Simulation summary

Compound  Symmetry  Case  Theory  Theoretical energy gap [eV]  expt.
Ga  R-3m  P = 2 GPa  DFT-HSE06  0.0  Ga (phase not stated) at ambient pressure: band gap 0 eV (a metal, no gap)
Mg1 O3 Si1  C2/m  (001) biaxial strain, ε = +2.4%  LAK  5.4  unstrained Mg1 O3 Si1 (enstatite, Pbca): band gap 8.8 eV (300 K, normal-incidence specular reflectance)
La1 Pt2 Ti1 Zn1  I-4m2  (100) biaxial strain, ε = +0.75%  PBEsol+DMFT  0.0  -
Al1 Cd2  P-62m  in the Ag$_{2}$Al lattice  HISS  0.0  -
AgHg2InSe2S2  Cm  -  DFT-PBEsol  0.0  -
F6 In1 Sb1 V1  P3  (0001) biaxial strain, ε = +1%  PBEsol+DMFT  3.1  -
ordered In$_{0.75}$Al$_{0.25}$As$_{0.75}$Sb$_{0.25}$  Pmm2  P = 2 GPa  BEEF-vdW  0.0  -
Al6 La2 Pd1  P-3m1  -  HISS  0.0  -
Cl  P21/c  -  DFT (LDA)  1.7  -
Hf1 O1 Zr2  Cmmm  in the HfTi$_{2}$O lattice  AM05  0.0  -
Hg1 Pb3 S3 Se1  Pmmm  -  mBEEF  0.0  -
Ca1 O4 Ra3  Cmmm  -  DFT-HSE06  2.9  -
SnAgIn  P4/nmm  -  DFT-HSE06  0.0  -
Cu2 S3 Sn1  Imm2  (001) biaxial strain, ε = -2%  DFT-r2SCAN  0.0  -
Be5 Pd1  F-43m  -  DFT-HSE06  0.0  -
K1 O2 Sc1  P6$_{3}$/mmc  -  DFT-HSE06  5.5  -
zincblende InSb  F-43m  P = 3 GPa  DFT-PBEsol  0.0  InSb (F-43m) at ambient pressure: band gap 0.17 eV (298 K)
KNa2ZnH5  Immm  -0.5% biaxial strain in the (001) plane  B3PW91  2.3  -
ferroelectric orthorhombic ZrO$_{2}$  -  -  DSH  6.5  ZrO2 (phase not stated): band gap 5.8 eV (indirect)
Cd4 Mg2 S3 Se3  P3m1  P = 1.5 GPa  DFT-HSE06  2.1  -
Ti4Si3Pt  Cmmm  -  WC  0.0  -
AlRhF6  R-3  -  DFT-HSE06  4.3  -
rhombohedral perovskite LaGaO$_{3}$  -  -  B1WC  5.2  LaGaO3 (orthorhombic perovskite, Pnma): band gap 4.4 eV
ordered ZnS$_{0.25}$Se$_{0.75}$  Cm  -  revM11  7.3  -
Al1 In2 N3  P3m1  (0001) biaxial strain, ε$_{∥}$ = -3%, ε$_{⊥}$ = 0  GLLB-SC  1.2  -
zinc-blende CdS  F-43m  -0.75% uniaxial strain along [111]  DFT-PBEsol  1.0  unstrained CdS (zincblende, F-43m): band gap 2.37 eV
delta-WN  -  shear strain of +1.5% between the [0001] and [1-100] directions  DFT-HSE06  0.0  -
ilmenite-type ZnSnO$_{3}$  -  -  DFT (LDA)  1.6  optical gap 3.7 eV (at an unstated temperature, by optical absorption)
NbZrTa2Ge2  I4mm  -  HSE12s  0.0  -
Co1 Ge1 Ir1 Si1  Pmn2$_{1}$  in the IrPdGeSi lattice  BEEF-vdW  0.0  -
Ge1 Mo1 Si1  P3$_{2}$12  (0001) biaxial strain, ε = +0.75%  PBEsol+DMFT  0.0  -
SnSiGe2  C2/m  -  HISS  0.8  -